Computed values

crystal; symmetry; case; lab value; method; remark; result
rhombohedral SrHgF3; R3c; -; -; r²SCAN; doubtful: it includes the strain energy of another functional's geometry; formation energy per atom -2.76 eV per atom
TiSnS4; -; 2D form; -; GGA-PBE; doubtful; vacuum work function 6.60 eV
rhombohedral Pb2HfTiO6; R3m; -; -; SevenNet-0 (machine-learned potential); -; min. optical phonon freq. at Γ (imag. as negative) -62.22 cm^-1
Cu3Sn; Pmmn; at 3 GPa; Cu3Sn (Pmmn) at ambient pressure: volume 14.05 Å³/atom (diffraction); LDA; -; V/N 13.2 Å3/atom
cubic Hf3TiO8; P-43m; -; -; GGA-PBE; without LO-TO splitting; top zone-centre optical mode 720 cm^-1
orthorhombic HfSnO4; Cmmm; at 5 GPa; -; GGA-PBEsol; without LO-TO splitting; top zone-centre optical mode 790 cm^-1
cubic K2SeBr6; Fm-3m; uniaxial strain ∥ [110]: -0.5%; -; LDA; -; calculated lowest direct band-gap energy E_dir 1.650 eV
monoclinic Be3CdO4; Pm; +1.5% biaxial strain parallel to (001); -; GGA-PBEsol; -; V/N 9.6 Å3/atom
rhombohedral In6WO12; R-3; uniaxial strain ∥ [11-20]: -1%; -; CHGNet 0.3.0 (machine-learned potential); -; "total energy per atom referenced to zero strain 0.313 meV atom⁻¹; stress along the uniaxial loading direction (positive for tension) -0.848 GPa"
rhombohedral ZnHgTe2; R3m; +2% biaxial strain parallel to (0001); -; LDA+U; without LO-TO splitting; top zone-centre optical mode 179 cm^-1
tetragonal HfZrN2; P4/mmm; -0.8% biaxial strain parallel to (001); -; r²SCAN; -; "DOS within ~0.2 eV of E_F 0.302 states/eV per atom; mean Fermi speed 10.31 10⁵ m/s; total energy per atom referenced to zero strain 3.239 meV atom⁻¹; mean biaxial stress (tension positive) -5.436 GPa"
hexagonal Pd6GeSi2; P-6; -1.5% biaxial strain parallel to (0001); -; MACE-MPA-0 (machine-learned potential); -; V/N 14.7 Å3/atom
tetragonal MgAl2HfO6; P4/mmm; -; -; LDA; -; calculated energy band gap 2.16 eV
tetragonal CsKH2F4; I422; +1.6% biaxial strain parallel to (001); -; GGA-PBEsol; -; V/N 16.4 Å3/atom
Bi4SeTe5; -; 2D form; -; GGA-PBE; -; calculated energy band gap 0.94 eV
trigonal Ga2NP; P3m1; -; -; GGA-PBE; -; "ρ 4.747 g/cm^3; mean nearest-neighbour (NN) spacing 2.089 angstrom; lattice constant a 3.553 angstrom; c-axis lattice parameter 5.902 angstrom; mean distance between the Ga site and its first-shell neighbors 2.088 angstrom"
rhombohedral Li2TaNbO6; R-3; ε = -3.6% along [0001], all other strain components zero; -; GGA-PBEsol; -; "min. optical phonon freq. at Γ (imag. as negative) -98.32 cm^-1; direction-averaged optical dielectric constant 5.899; orientationally averaged refractive index in the long-wavelength limit 2.429; optical birefringence (extraordinary minus ordinary) 0.062"
SnPtS4; -; 2D form; -; SCAN; -; E_vac − E_CBM 4.88 eV
rhombohedral Li8ZrO6; R-3; at 9 GPa; -; WC; doubtful; electron effective mass 1.77 m0
orthorhombic Al4PSb3; Pmm2; +1% biaxial strain parallel to (001); -; GGA-PBEsol; -; min. optical phonon freq. at Γ (imag. as negative) 57.95 cm^-1
monoclinic Al2S3; Cc; -; -; GGA-PBEsol; -; mean distance between the S site and its first-shell neighbors 2.270 angstrom
tetragonal HfZr3Se8; P-4m2; -; -; GGA-PBEsol; -; m_h* (harmonic average over directions) 0.252 m0
rhombohedral PdAuAgSb; R-3m; at 5 GPa; -; GGA-PBE; -; DOS within ~0.2 eV of E_F 0.307 states/eV per atom
trigonal CdZnSSe; P3m1; uniaxial strain ∥ [0001]: +1.2%; Cd0.5Zn0.5S0.5Se0.5 (wurtzite, P63mc): band gap 2.45 eV (film, 300 K, optical transmission); LDA; -; calculated energy band gap 0.42 eV
trigonal GaInNSb; P3m1; at 1 GPa; -; r²SCAN; -; DOS within ~0.4 eV of E_F 0.249 states/eV per atom
GeS; -; 2D form; -; GGA-PBEsol; -; "lattice constant a 3.744 angstrom; lattice parameter b 4.009 angstrom; mean nearest-neighbour (NN) spacing 2.375 angstrom; thickness excluding van der Waals radii 2.409 angstrom; shortest S nearest-neighbour distance 2.375 angstrom; d_max from S to its first coordination shell 2.510 angstrom"
cubic Ni4PbMn3O12; Im-3; -; -; PBE+U; -; formation energy per atom -1.36 eV per atom
GaScAl2O6; Pmma; Pmma order with 67% unlike pairs; -; rSCAN; doubtful: it includes the strain energy of another functional's geometry; total energy with respect to the Imm2-ordered phase 14.64 meV atom⁻¹
InGa2AlO6; R3; -; -; r²SCAN; doubtful; m_h* (harmonic average over directions) 1.749 m0
trigonal Te; P3_121; -; highest zone-centre phonon 142 cm⁻¹ (Raman); PET-OMat-S (machine-learned potential); without LO-TO splitting; top zone-centre optical mode 132 cm^-1
tetragonal HfZrS4; P4/nbm; -; -; HSE06@PBE; -; calculated lowest direct band-gap energy E_dir 1.840 eV
tetragonal Ta3W3N4; P4mm; uniaxial strain ∥ [110]: +0.5%; -; SCAN; -; DOS within ~0.2 eV of E_F 0.275 states/eV per atom